First-principles data

- 9R perovskite barium metasilicate, -4.5% uniaxial strain along [1-100], other dimensions held: r2SCAN+D4 static εr 14.8 [measured: unstrained BaSiO3 (P212121): static permittivity 11.1 (polycrystal, 92.4% dense, Hakki-Coleman resonator)]
- Hf2N2Se (P63/mmc): r2SCAN+D3(BJ) static εr 20.4